Simulation summary

MnCo4InGa2 [Pmmm] by r2SCAN (remark: doubtful) -> net spin moment 0.6 Bohr magnetons per atom
rhombohedral Ni3Co [R-3m], +2.4% biaxial strain in the (0001) plane, other dimensions held by HSE06 -> net spin moment 1.2 Bohr magnetons per atom; vs experiment: unstrained Co0.25Ni0.75 (alloy, fcc, Fm-3m): saturation moment per atom 0.876 μB (298 K)
L12 Pt3Cr by r2SCAN+SOC -> net spin moment 0.7 Bohr magnetons per atom; vs experiment: saturation moment per atom 0.545 μB (Cu3Au type, 0 K, ordered state)
tetragonal Co4Cr [I4/m] by mBEEF (remark: doubtful) -> net spin moment 0.8 Bohr magnetons per atom
stannite InMn2CuSe4, -2.25% biaxial strain in the (001) plane by TASK -> net spin moment 0.0 Bohr magnetons per atom
Mn6Bi3SeS2 [C2/m] by PBEsol -> net spin moment 1.7 Bohr magnetons per atom
BaIrSiO6 [P312], +1% uniaxial strain along [11-20] by r2SCAN -> net spin moment 0.3 Bohr magnetons per atom
cubic Co3Si [Fm-3m] by HISS -> net spin moment 1.2 Bohr magnetons per atom
rhombohedral Al3PdTi2 [R-3m] by PBEsol -> net spin moment 0.1 Bohr magnetons per atom
Heusler GaCo2Ta, -3.6% biaxial strain in the (001) plane, other dimensions held by r2SCAN -> net spin moment 0.5 Bohr magnetons per atom
orthorhombic copper metasilicate (CuSiO3) [Pmma] by LDA+U (remark: not the ground state) -> net spin moment 0.2 Bohr magnetons per atom
SrFe2S4 [I4/m], on the lattice of BaFe2S4 by LDA+U -> net spin moment 0.0 Bohr magnetons per atom
tetragonal MnK2I5Br [I4mm], on the lattice of Rb2MnI5Br by PBEsol -> net spin moment 0.3 Bohr magnetons per atom
cubic CrMoW2 [Fm-3m], on the lattice of V2MoCr by PBEsol -> net spin moment 0.0 Bohr magnetons per atom
VPbO2 [R-3m] by PBEsol+SOC -> net spin moment 0.4 Bohr magnetons per atom
cubic AlCoMn2 [F-43m], +4.5% shear strain between [110] and [001] by PBEsol (remark: doubtful) -> net spin moment 0.5 Bohr magnetons per atom; vs experiment: AlCoMn2 (F-43m): net moment 0.482 μB/atom (on a polycrystal)